Calculated properties

[PBEsol] AlB2-type magnesium diboride, -0.5% uniaxial strain along [11-20]: EPC constant λ = 0.592, electron mean free path at 300 K = 19.60 nm; vs measured: unstrained MgB2 (P6/mmm): electron–phonon coupling constant 0.9 (by McMillan's formula, from measured Tc and average phonon energy, mu* = 0.1 assumed)
[r2SCAN] ReW (#221): EPC constant λ = 1.277, electron mean free path at 300 K = 2.911 nm
[PBEsol] potassium (#229), -2.4% biaxial strain in the (110) plane, other dimensions held: EPC constant λ = 0.104, electron mean free path at 300 K = 47.69 nm; vs measured: unstrained K (Im-3m): electron–phonon coupling constant 0.13 (recommended thermodynamic lambda)
[r2SCAN] rocksalt titanium nitride (#225): EPC constant λ = 0.759, electron mean free path at 300 K = 3.714 nm
[r2SCAN] AlB2-type scandium diboride (#191), +3% shear strain between [11-20] and [0001]: EPC constant λ = 0.321, electron mean free path at 300 K = 13.30 nm
[r2SCAN] Ca3SiN (#221), on the lattice of Ca3GeN (remark: doubtful): EPC constant λ = 0.412
[r2SCAN] rock-salt ScS (Fm-3m): EPC constant λ = 0.912, electron mean free path at 300 K = 2.614 nm; vs measured: electron–phonon coupling constant 0.61 (rocksalt, ceramic, by McMillan's formula, specific heat with McMillan formula)
[PBEsol] V (Im-3m), +0.75% biaxial strain in the (110) plane (remark: doubtful): EPC constant λ = 1.577; vs measured: unstrained V (Im-3m): electron–phonon coupling constant 0.6 (empirical, from tunnelling, Tc and specific heat)